First-principles data

At the DFT (r2SCAN) level, rock-salt SrN shows an E_f of -0.23 eV atom⁻¹.
According to DFT (PBE), Ti2OsIrCu2 (space group P4mm) has an E_f of -0.40 eV atom⁻¹.
According to DFT (PBE), Sr2GeO4 (space group Fddd) has an E_f of -2.50 eV atom⁻¹.
At the DFT (r2SCAN) level, CsCr5Se8 (space group C2/m) shows an E_f of -0.97 eV atom⁻¹.
At the DFT (PBE) level, ThMnCuGe2 (space group P42/mmc) shows an E_f of -0.46 eV atom⁻¹.
According to r2SCAN+rVV10, FeSbO4 (space group Cmmm) has an E_f of -1.66 eV atom⁻¹.
According to DFT (r2SCAN), Zn2Ni3GaO8 (space group C2/m) has an E_f of -1.45 eV atom⁻¹.
At the r2SCAN+rVV10 level, BaS (space group F-43m) shows an E_f of -2.11 eV atom⁻¹. As measured, BaS (cubic, Fm-3m) has a formation enthalpy of -463.6 kJ/mol (298 K).
At the r2SCAN+D4 level, C3H3S2Cl (space group Cmcm) shows an E_f of -0.04 eV atom⁻¹.
According to DFT (r2SCAN), LaCeNi4As4 (space group P4/mmm) has an E_f of -0.88 eV atom⁻¹.
At the r2SCAN+U level, Ca2AgFeO6 (space group P2_1/c) shows an E_f of -1.78 eV atom⁻¹.
At the hybrid DFT (HSE06) level, PbHgF3 (space group I4/mmm) shows an E_f of -1.88 eV atom⁻¹.
According to hybrid DFT (HSE06), wolframite-type MnMoO4 (space group P2/c) has an E_f of -2.00 eV atom⁻¹. When MnMoO4 (C2/m) is measured, the formation enthalpy is -284.8 kcal/mol, or -2.058 eV/atom (298 K, solution calorimetry).
At the r2SCAN+rVV10 level, HfMo2O8 (space group P-3m1) shows an E_f of -2.55 eV atom⁻¹.
According to r2SCAN+rVV10, SrPdF6 (space group R-3m) has an E_f of -2.61 eV atom⁻¹.
According to DFT (r2SCAN), Be3Nb2S6 (space group Pm) has an E_f of -1.19 eV atom⁻¹.
At the r2SCAN+D4 level, LiBi3O4I2 (space group Cmcm) shows an E_f of -1.35 eV atom⁻¹.
At the r2SCAN+U level, LiTi2O4 (space group C2/m) shows an E_f of -3.03 eV atom⁻¹.
At the DFT (r2SCAN) level, L12 FePt3 shows an E_f of -0.30 eV atom⁻¹. When FePt3 (Pm-3m) is measured, the formation enthalpy is -0.2145 eV/atom (high-temperature direct synthesis calorimetry).
According to DFT (r2SCAN), U4NbN5 (space group I4/m) has an E_f of -1.46 eV atom⁻¹.
According to DFT (PBE), NpOsZn (space group R3m) has an E_f of 0.02 eV atom⁻¹.
At the DFT (r2SCAN) level, HfRhIn (space group F-43m) shows an E_f of -0.50 eV atom⁻¹.
According to DFT (r2SCAN), Rb3Mo2Cl9 (space group R3m) has an E_f of -1.70 eV atom⁻¹.
At the DFT (r2SCAN) level, CrRe3B2 (space group Cmcm) shows an E_f of -0.26 eV atom⁻¹.